Simulation summary

* ZrS2 (R-3m): r²SCAN+D3(BJ) (remark: without LO-TO splitting) top optical phonon 326 cm⁻¹ [experiment: ZrS2 (1T trigonal, P-3m1): highest zone-centre phonon 334 cm⁻¹ (300 K, micro-Raman spectroscopy)]
* F (Fmmm), under 2 GPa pressure: rVV10 (remark: without LO-TO splitting) top optical phonon 912 cm⁻¹